TaMoC2 in P4/mmm was studied in LAK, where its volume per atom equals 11.0 A^3/atom.
Within HSE06, TaAgO3 in P4/mbm, #127 is found to have a volume per atom of 12.2 A^3/atom. Measurements on TaAgO3 (R3c) find a volume of 12.10 Å³/atom (diffraction).
InAgPd2Sc4 in C2/m, #12 was studied in SevenNet-l3i5 (machine-learned potential), where its volume per atom equals 19.9 A^3/atom.
Nb2Ca3O8 in C2/m, #12 was studied in PBEsol, where its volume per atom equals 14.4 A^3/atom.
Within HSE06, Cd2GeSe4 in I-42m, #121 is found to have a volume per atom of 29.0 A^3/atom.
WMoNb2O10 in P-4m2, #115 was studied in CHGNet 0.3.0 (machine-learned potential), where its volume per atom equals 15.0 A^3/atom.
Within PET-OMat-S (machine-learned potential), Pt2Rh3Cr in Cm, #8 is found to have a volume per atom of 14.2 A^3/atom.
In2AlRh in Pnma, #62 was studied in PET-OMat-S (machine-learned potential), where its volume per atom equals 19.8 A^3/atom.